Calculated properties

MgZnHf2O6 (R3), -2.4% biaxial strain in the (0001) plane, other dimensions held / PBEsol / computed direct gap E<sub>g</sub>,dir: 4.681 eV
2H delafossite copper aluminum oxide / HSEsol / computed direct gap E<sub>g</sub>,dir: 4.008 eV
HgAu<sub>2</sub>SiS<sub>4</sub>, two-dimensional (2D) nanosheet / r2SCAN / computed direct gap E<sub>g</sub>,dir: 1.270 eV
Al<sub>4</sub>Te<sub>2</sub>SeS, two-dimensional (2D) nanosheet / PBE0@PBE / computed direct gap E<sub>g</sub>,dir: 2.580 eV
PbMg<sub>2</sub>SSe<sub>2</sub> (No. 164) / PBE / computed direct gap E<sub>g</sub>,dir: 1.544 eV
thorium dioxide (ThO<sub>2</sub>) (No. 136) / PBE0 / computed direct gap E<sub>g</sub>,dir: 6.394 eV; vs experimental value: ThO2 (Fm-3m): band gap 5.75 eV
ferroelectric orthorhombic hafnium oxide / PBEsol / computed direct gap E<sub>g</sub>,dir: 4.485 eV; vs experimental value: HfO2 (monoclinic, P21/c): smallest direct gap 5.61 eV (powder, 300 K, diffuse reflectance)
BSbO<sub>4</sub> (No. 181) / PBE / computed direct gap E<sub>g</sub>,dir: 2.076 eV